Computed values

Calculations on Eu2PCl (R-3m) with PBE yield a density of 5.65 g/cm³, an energy above competing phases of -33 meV/atom, a cohesive energy of 3.92 eV/atom and a states at Fermi level of 0.58 per eV per atom.
Calculations on ordered Ni2Sn0.5Ge0.5 (#31) with r²SCAN yield a bulk modulus of 166 GPa.
Calculations on TaLiF6 (#148) with r²SCAN yield a density of 4.71 g/cm³, an energy above competing phases of -75 meV/atom and a cohesive energy of 5.34 eV/atom.
With PBE, we obtain for SnIr (#12) a volume of 19.4 Å³/atom. Experimentally, SnIr (P63/mmc) has a volume of 19.05 Å³/atom (diffraction).
With r²SCAN, we obtain for RbNa(NO3)2 (C2) an energy of formation of -1.01 eV/atom.
With HSEsol, we obtain for CuAgB2Se4 (#82) a calculated band gap of 2.52 eV.
With r2SCAN+rVV10, we obtain for WInO3F3 (#146) a volume of 13.7 Å³/atom.
With HSE06, we obtain for CrLiS (#216) a net moment of 0.00 μB/atom.
With HSEsol, we obtain for Ag3NaTe2 (#164) an energy of formation of -0.28 eV/atom.
Calculations on SnAs2O7 (#14) with r2SCANh yield an energy of formation of -1.43 eV/atom.
With PBE, we obtain for FeU2P2 (#194) (species: Fe, start: crystal) an energy given off on taking up solid Fe of 0.08 eV per Fe atom and a mass that the first step takes up as Fe of 28.2 %.
Calculations on NiSbO4 (#109) with r²SCAN yield a density of 6.44 g/cm³, an energy above competing phases of 29 meV/atom, a cohesive energy of 4.43 eV/atom and a states at Fermi level of 0.07 per eV per atom.
Calculations on CoLiRb2Br6 (#164) with HSE06 yield a calculated band gap of 2.47 eV.
With r²SCAN, we obtain for NpLiO4 (#65) a density of 7.04 g/cm³ and a cohesive energy of 5.45 eV/atom.
Calculations on AuCuLa2Se4 (#13) with r2SCAN+rVV10 yield a density of 7.34 g/cm³, an energy above competing phases of 34 meV/atom and a cohesive energy of 4.91 eV/atom.
With r²SCAN, we obtain for Nb2SrO6 (#38) a density of 4.93 g/cm³, an energy above competing phases of 40 meV/atom and a cohesive energy of 6.61 eV/atom. Experiment gives Nb2SrO6 (P21/c) a density of 5.174 g/cm³ (from XRD lattice parameters).